Experiment gives BiPO4 (P21/m) at ambient pressure a volume of 13.44 Å³/atom (diffraction). Calculations on BiPO₄ (bismuth phosphate) (space group No. 63) (at 2 gigapascals) with PET-OMAD-S (machine-learned potential) yield a volume of 13.0 Å³ per atom.
With CHGNet 0.3.0 (machine-learned potential), we obtain for AlCaGa₃O₇ (space group No. 1) (+2% [010] uniaxial strain) (remark: without LO-TO splitting) a highest zone-center phonon of 796 cm⁻¹.
With PBEsol, we obtain for InGaAl2Sb4 (space group I-4) a volume of 30.3 Å³ per atom.
In the lab, unstrained CdTe (F-43m) shows a volume of 34.01 Å³/atom (diffraction). Calculations on CdTe (cadmium telluride) (+3% [001] uniaxial strain) with MS2 yield a volume of 34.4 Å³ per atom.
Calculations on AgAl₂BaSi (space group No. 44) with HSEsol+SOC yield a density of states within about 0.2 eV of the Fermi level of 0.210 states/eV per atom.
With PET-MAD-S 1.6 (machine-learned potential), we obtain for Ga₄N₅Sc (space group No. 87) (remark: without LO-TO splitting) a highest zone-center phonon of 663 cm⁻¹.
Calculations on Hf2Ge (space group I4/mcm) (+1.5% uniaxial strain along [100]) with r2SCAN+SOC yield an energy relative to the unstrained cell of 3.034 meV/atom and a uniaxial stress, positive in tension of 3.381 GPa.
With PET-OMat-S (machine-learned potential), we obtain for Bi₃Sb₂Te (space group No. 164) (remark: doubtful: it relaxed to a cell whose proportions differ from the given one's by over 8%) a volume of 32.9 Å³ per atom.
Calculations on HfNb2 (space group Cmcm) with HSE06 yield a calculated band gap of 0.00 eV.
Calculations on Cl₆In₂RbSc (space group No. 146) with HSE06 yield a volume of 33.8 Å³ per atom.
Measurements on F6NiSn (R-3) find a volume of 13.18 Å³/atom (diffraction). Calculations on F₆NiSn (space group No. 148) with HSEsol yield a volume of 13.2 Å³ per atom.
With r2SCAN, we obtain for AlMg₂Rh₄Si (space group No. 123) a density of states within about 0.2 eV of the Fermi level of 0.171 states/eV per atom.
Calculations on Co₂ZnZr (space group No. 225) with PBEsol yield a density of states within about 0.2 eV of the Fermi level of 0.347 states/eV per atom and a mean Fermi velocity of 3.425 10⁵ m/s.
Calculations on Rb₂PtF₆ (rubidium hexafluoroplatinate(IV)) (space group No. 225) with r2SCAN yield a volume of 17.4 Å³ per atom.
With LDA, we obtain for WMo2Se2Te4 (space group P3m1) (-2% biaxial strain in the (0001) plane) a volume of 22.4 Å³ per atom.
With EAM (force field), we obtain for PtNi2Al (space group I-4m2) a lowest optical phonon at the zone centre (negative if imaginary) of 136.5 cm⁻¹.